Simulation summary

When Na2SiS3 [C2/m, no. 12] is calculated with PET-MAD-S 1.6 (machine-learned potential), the formation energy from the elements is -1.2 eV/atom.

When Ta4Pd [I4/m, no. 87] is calculated with MACE-MPA-0 (machine-learned potential) (remark: without LO-TO splitting), the ω_max(Γ) is 146 cm⁻¹.

When Mo2InGaO8 [Imm2] (+3% shear strain between [001] and [010]) is calculated with PBEsol+DMFT, the long-time d-shell moment in the paramagnet (maximum over sites) is 1.382 μB and the maximum equal-time d-shell moment is 1.964 μB.

Experiment gives unstrained NbAs (I41md) a band gap of 0 eV (metallic, no gap). When NbAs [I4_1md, no. 109] (-0.75% uniaxial strain along [110]) is calculated with HSE, the calculated bandgap is 0.0 eV.

We ran r²SCAN on Fr3HBr2 [P-3m1, no. 164] and found that its K0 is 10 GPa.

We ran ωB97X on SrHOBr [P6_3mc, no. 186] and found that its calculated smallest valence-to-conduction band gap at the same k-point is 10.14 eV.

When PdAuSb4 [P4/mmm] is calculated with GGA-PBEsol, the single-crystal elastic constant C33 is 128.4 GPa, the single-crystal elastic constant C44 is 11.29 GPa, the Poisson's ratio νH in the Hill approximation is 0.418, the vL (polycrystal) is 3.560 km/s, the polycrystalline transverse sound velocity is 1.333 km/s and the elastic-constant Debye temperature TD is 154.9 K.

In the lab, CuInS2 (I-42d) shows a Debye temperature of 273 K (calorimetric, low-temperature heat capacity). We ran PET-OMat-S (machine-learned potential) on CuAu-ordered CuInS2 [P-4m2] and found that its single-crystal elastic constant C44 is 34.89 GPa, its Poisson's ratio νH in the Hill approximation is 0.328, its vL (polycrystal) is 4.625 km/s, its polycrystalline transverse sound velocity is 2.340 km/s and its elastic-constant Debye temperature TD is 279.8 K.